First-principles data

| crystal | symmetry | case | measured | method | remark | result |
|---|---|---|---|---|---|---|
| 10H-ZnS | - | +3% uniaxial strain along [0001] | unstrained ZnS (10-layer polytype, P63mc): volume 19.76 Å³/atom (diffraction) | PET-MAD-S 1.6 (machine-learned potential) | - | mean atomic volume 19.9 Å³ per atom |
| monoclinic Na2H2SbCl | #6 | at 2 GPa | - | DFT-PBE | - | mean atomic volume 19.5 Å³ per atom |
| rhombohedral ordered InGa0.5Al0.5S3 | #146 | R3 order with 12% unlike pairs | - | DFT-PBEsol | - | mass per unit volume 4.375 g/cc; mean nearest-neighbor separation 2.442 Å; unit-cell parameter a 6.325 Å; c 34.09 Å |
| In2GaAlN4 | P3m1 | +1% biaxial strain in the (0001) plane | - | DFT (LDA) | - | average electron effective mass 0.10 m₀ |
| GeSi5N8 | Pm | -2% biaxial strain in the (001) plane | - | DFT-PBEsol | - | half-trace of the in-plane stress tensor (compression negative) -9.223 GPa |
| trigonal PbTa4C4Sn | #156 | - | - | AM05 | doubtful: it includes the strain energy of another functional's geometry | E_form 0.22 eV atom⁻¹ |
| monoclinic ordered Zr0.25Ti0.75Si0.75Ge0.25 | #6 | +1.6% biaxial strain in the (001) plane | - | DFT-PBEsol | - | mean atomic volume 15.8 Å³ per atom |
| Rb2Pd3Se4 | Fddd | - | - | DFT-PBEsol | - | mean atomic volume 26.3 Å³ per atom |
| C11b PdZr2 | - | - | - | PET-OMat-S (machine-learned potential) | - | c44 53.01 GPa; Poisson's ratio (Hill) 0.342; polycrystalline longitudinal sound velocity 4.657 km s⁻¹; transverse elastic wave velocity in the polycrystal 2.285 km s⁻¹; θD from elastic constants 280.8 K |
| Ga3TeSeS | - | free-standing 2D crystal | - | rSCAN | - | calculated band gap 2.16 eV |
| BO2N | - | free-standing 2D crystal, +1% uniaxial strain in its plane, at right angles to a shortest lattice vector | - | DFT-PBEsol | - | lowest optical phonon frequency at Γ (imaginary shown as negative) 201.3 cm-1 |
| Al3As2Sb | P3m1 | - | - | DFT-PBE | doubtful: it includes the strain energy of another functional's geometry | E_form -0.35 eV atom⁻¹ |